How well do first-principles methods describe Fe(C4H8O2)Cl2·2H2O (P21/c)?

Volume: calculated: r²SCAN+rVV10 9.51 Å³/atom | lab: 10.00 Å³/atom (100 K, diffraction)